| formula | space group | case | functional | computed smallest direct band-gap energy E_g,dir [eV] | lab value |
|---|---|---|---|---|---|
| ZrW₂O₈ | P2₁3 | - | BLYP | 3.67 | band gap 4.0 eV (powder) |
| Bi2ZnB2O7 | Pba2 | on the r2SCAN structure | HSE06 | 3.95 | - |
| KBiSe2 | R-3m | on the r2SCAN+rVV10 structure | G0W0@r²SCAN | 2.36 | KBiSe2 (alloy, Fm-3m): band gap 0.84 eV (diffuse reflectance) |
| In₂BP₃O₁₂ | P6₃/m | - | HSEsol | 6.19 | - |
| KTP-type TlTiO(PO₄) | - | - | HSE06, corrected for spin-orbit coupling | 4.09 | - |
| orthorhombic SiSe₂ | Ibam | - | r²SCAN0 | 4.11 | - |
| CsNO₃-II | - | - | HSE06 | 5.55 | - |
| CaMg₂Bi₂ | P3̄m1 | structure from r2SCAN with the rVV10 vdW correction | DD-RSH-CAM | 1.23 | - |
| n = 2 Ruddlesden–Popper Sr₃Ti₂O₇ | - | r2SCAN-optimized structure | HSE06 | 3.73 | - |
| KTP-type RbTiO(PO₄) | - | - | PBE+D3 | 3.15 | optical gap 3.44 eV (along a, polarized transmission) |
| almandine (Fe₃Al₂Si₃O₁₂) | - | - | r²SCANh | 2.61 | - |
| ZnTe | F-43m | on the r2SCAN+rVV10 structure | QSGW | 3.06 | band gap 2.39 eV (2 K) |
| CsTa₃O₆(SeO₃)₂ | P3̄m1 | r2SCAN-optimized structure | r²SCAN0 | 5.26 | - |
| MnPSe₃ | R3̄ | structure from r2SCAN with the rVV10 vdW correction | r²SCANh | 2.40 | band gap 2.5 eV |
| Cs₂HgSe₂ | Pbam | structure from r2SCAN with the rVV10 vdW correction | G0W0@r²SCAN, plus r²SCAN's shift by spin-orbit coupling | 3.74 | optical gap 2.9 eV (powder, diffuse reflectance onset) |
| K2Ce(PO4)2 | I41/amd | - | HSEsol | 3.44 | K2Ce(PO4)2 (P21/c): band gap 2.46 eV (optical absorption) |